DFT results

Within PBEsol+D3, wurtzite GaAs in P63mc (-1% biaxial strain in the (10-10) plane) (remark: without LO-TO splitting) is found to have an ω$_{max}$(Γ) of 276 cm^-1. Experiment gives GaAs (P63mc) a highest zone-centre phonon of 267 cm⁻¹ (nanostructure, Raman scattering at room temperature).
Within PET-MAD-S 1.6 (machine-learned potential), Sn$_{2}$GeSeTe$_{2}$ in P$\bar{3}$m1 (remark: without LO-TO splitting) is found to have an ω$_{max}$(Γ) of 153 cm^-1.
Within PBEsol, rutile SnO$_{2}$ in P4$_{2}$/mnm (-1.5% [001] uniaxial strain) (remark: without LO-TO splitting) is found to have an ω$_{max}$(Γ) of 736 cm^-1. Measurements on unstrained SnO2 (rutile, P42/mnm) find a highest zone-centre phonon of 779.2 cm⁻¹ (powder, Raman).
double perovskite Pb$_{2}$ScSbO$_{6}$ was studied in MACE-MPA-0 (machine-learned potential) (remark: without LO-TO splitting), where its ω$_{max}$(Γ) equals 747 cm^-1.